DFT results

Pt3NiAl4 intermetallic (space group No. 146) by DFT-PBEsol => length of lattice vector a 6.806 Å, c-axis length 8.313 Å, calculated density 11.23 g/cc, average nearest-neighbor distance 2.508 Å, shortest Pt–neighbor distance in the first coordination shell 2.511 Å, maximum first-shell bond length around platinum 3.012 Å
Na4TeO5 (space group No. 2), +2.4% biaxial strain in the (001) plane by DFT-PBEsol => length of lattice vector a 5.843 Å, lattice parameter b 5.876 Å, c-axis length 8.484 Å, calculated density 3.882 g/cc, average nearest-neighbor distance 2.110 Å, shortest O–neighbor distance in the first coordination shell 1.915 Å; vs experimental value: Na4TeO5 (P-1): a = 5.563, b = 5.714, c = 8.462 Å (on the paper's own axes)
ordered Sc0.5In0.5N (space group No. 166), +2% biaxial strain in the (0001) plane by DFT-PBEsol => length of lattice vector a 3.317 Å, c-axis length 15.39 Å, calculated density 6.379 g/cc, average nearest-neighbor distance 2.287 Å, shortest N–neighbor distance in the first coordination shell 2.268 Å, maximum first-shell bond length around nitrogen 2.343 Å
magnesium tin bromide Mg2SnBr6, freestanding sheet by DFT-PBEsol => length of lattice vector a 3.917 Å, lattice parameter b 21.01 Å, average nearest-neighbor distance 2.702 Å, distance between the outermost atomic planes 3.279 Å